Simulation summary

SrCuSb [P63/mmc] was studied in HSE06 hybrid DFT, where its calculated band gap equals 0.4 eV.
Within HISS, a (010)-oriented surface of orthorhombic Mg5Rh6Sn [#65] (13.1 Å thick) is found to have a calculated band gap of 0.0 eV.
Within HSE06 hybrid DFT, trigonal AsGa2In2Sb3 [#156] is found to have a calculated band gap of 0.0 eV.
Within optB88-vdW, a (001) film of ScPdIn2 (about 11 Å thick (on the ordered crystal's own axes), with Al for the outermost In) is found to have a calculated band gap of 0.0 eV.
Within mBEEF, the (001) surface of BaPt4In6 [I-42m] (14.9 Å film) is found to have a calculated band gap of 0.0 eV.
Within HSEsol, hexagonal ordered YAs0.5Sb0.5 [#194] is found to have a calculated band gap of 0.0 eV.
Within r2SCAN+rVV10, the (101) surface of Co5CuGa4 [P4/mmm] (11.1 Å film) is found to have a calculated band gap of 0.0 eV.
A (010)-oriented surface of orthorhombic IrRh [#59] (11.4 Å thick) was studied in r2SCAN+SOC, where its calculated band gap equals 0.0 eV.
Within HSEsol, SrNiGe2 [Cmmm] is found to have a calculated band gap of 0.0 eV.
Experimentally, bulk Bi2Se3 (phase not stated) has a band gap of 0.3 eV (direct). Within HSEsol, a (0001)-oriented surface of rhombohedral Bi2Se3 [#167] (6.5 Å thick) is found to have a calculated band gap of 1.5 eV.
A (100)-oriented surface of tetragonal Co2Nb2Rh [#127] (6.7 Å thick) was studied in HSEsol, where its calculated band gap equals 0.0 eV.
In the lab, MgZn3O4 (alloy, P63mc) shows a band gap of 3.83 eV (film, optical absorption). Within HSE06 hybrid DFT, MgZn3O4 [P21/m] is found to have a calculated band gap of 3.4 eV.